DFT results

As measured, BiPd (P63/mmc) has a volume of 22.04 Å³/atom (diffraction). We ran PET-MAD-S 1.6 (machine-learned potential) on BiPd (space group P2_1/c) and found that its atomic volume is 21.5 Å³/atom.
We ran SevenNet-l3i5 (machine-learned potential) on TaMoC2 (space group R-3m) and found that its atomic volume is 10.9 Å³/atom.